DFT (r2SCAN) predicts that ZnN6 [C2] (remark: doubtful) has an average electron effective mass of 1.38 m_e. hybrid DFT (HSE06) gives a (100) slab of Ni$_{5}$Fe$_{4}$ (about 11 Å thick ({110} on the underlying cubic axes), with Ru for the outermost Fe) a calculated band gap E$_{g}$ of 0.00 eV. hybrid DFT (HSE06) gives a Hg$_{3}$S$_{2}$Se(010) slab [#36] (3.6 Å film) a calculated minimum vertical band gap of 1.681 eV. TASK gives a zirconium-on-hafnium substitution in Rh$_{5}$VHf$_{2}$ [#55] (1 in 8) a density of states within about 0.4 eV of the Fermi energy of 0.605 states/eV per atom. DFT-PBEsol predicts that an ordered BaS$_{0.2}$Se$_{0.8}$(100) slab [#71] (9.2 Å film) has an electron affinity χ of 2.07 eV. DFT-PBEsol predicts that CrHfAs [#157] has an a of 6.746 angstrom and a c lattice constant of 3.437 angstrom. DFT (r2SCAN) gives a hafnium-on-vanadium substitution in Pt$_{7}$VGe$_{2}$ [#139] (1 in 5) a substitutional energy of -2.60 eV. HISS predicts that neutral copper on the gold site (next to 1 Cu, 1 Ni and 6 Sn) in Sn$_{6}$CuAu$_{3}$Ni$_{2}$ [#164] (36-atom cell) has a density of states within about 0.4 eV of the Fermi energy of 0.309 states/eV per atom. hybrid DFT (HSE06) gives the (010) surface of MgZn3S4 [Cm] (3.8 Å film) a calculated minimum vertical band gap of 4.306 eV. In the lab, Zn0.75Mg0.25S (alloy, P63mc) shows a band gap of 3.95 eV (film, 300 K, optical transmission). DFT (r2SCAN) predicts that ordered Ga$_{0.125}$Al$_{0.875}$Sb$_{0.5}$As$_{0.5}$ [#25] has an average electron effective mass of 0.15 m_e. DFT (LDA) predicts that alpha-InCuSe$_{2}$ has a volume of 23.6 Å³ per atom. Measurements on it find a volume of 24.30 Å³/atom (293 K, diffraction). MACE-MPA-0 (machine-learned potential) gives BaGaAl [P4/nmm] a stiffness matrix element C44 of 18.05 GPa, a Hill-averaged Poisson ratio of 0.204, a longitudinal sound speed in the polycrystalline material of 3.332 km s⁻¹, a transverse sound velocity v$_{t}$ of the polycrystalline aggregate of 2.031 km s⁻¹ and a Debye temperature Θ$_{D}$ from the average sound velocity of 218.4 K. DFT-PBEsol gives a LiNbO3-type TiMgO$_{3}$(11$\bar{2}$0) slab (7.6 Å film) an electron affinity χ of 3.90 eV. r²SCAN-L predicts that an yttrium-on-vanadium substitution in tetragonal rutile VO$_{2}$ (1 in 8) (remark: doubtful: it includes the strain energy of another functional's geometry) has a substitutional energy of -1.66 eV. r²SCAN+SOC predicts that an Al$_{2}$Au$_{2}$Sr(100) slab [#139] (6.5 Å film) has a surface energy of 1.08 J/m². r²SCAN+SOC gives a germanium-on-carbon substitution (site 1 of 8) in NbSi$_{3}$C$_{4}$ [#6] (1 in 16) a substitutional energy of 3.61 eV. hybrid DFT (HSE06) predicts that ReSi$_{5}$N$_{8}$ [#1] (close pair) (remark: doubtful: the reference from which the result counts may be unsound) has a binding energy E$_{b}$ of the defect pair (negative for attraction) of -1.259 eV. SevenNet-0 (machine-learned potential) gives Al$_{2}$NiIr$_{2}$Ru$_{3}$ [#123] (remark: without LO-TO splitting) an ω$_{max}$(Γ) of 351 1/cm. DFT (LDA) predicts that the neutral oxygen vacancy (next to 3 Al) in ordered In$_{1.5}$Al$_{0.5}$O$_{3}$ [#187] (30-atom cell, from the pure elements) (remark: doubtful: it includes the strain energy of another functional's geometry) has an E$_{f}$ of 5.63 eV. DFT (r2SCAN) predicts that a scandium-on-lanthanum substitution in FeLa$_{2}$LiO$_{6}$ [#148] (1 in 8) (remark: not the ground state) has a total spin moment per cell of 12 μB and a highest spin moment of any atom of 2.447 μB. mBEEF predicts that CoAgAl2 [Fm-3m] has a density of states within about 0.4 eV of the Fermi energy of 0.567 states/eV per atom. BEEF-vdW gives an Ag$_{4}$CoSc$_{5}$(110) slab [#123] (6.9 Å film) (remark: doubtful: it includes the strain energy of another functional's geometry) a surface energy of 1.18 J/m². DFT (r2SCAN) predicts that Na$_{5}$HCl$_{2}$F$_{2}$ [#12] has an average nearest-neighbor distance around F (CN = 6) of 2.433 angstrom and an average nearest-neighbor distance around Cl (CN = 6) of 2.686 angstrom. DFT (r2SCAN) predicts that In$_{2}$Ag$_{13}$ [#2] has a volume of 17.9 Å³ per atom.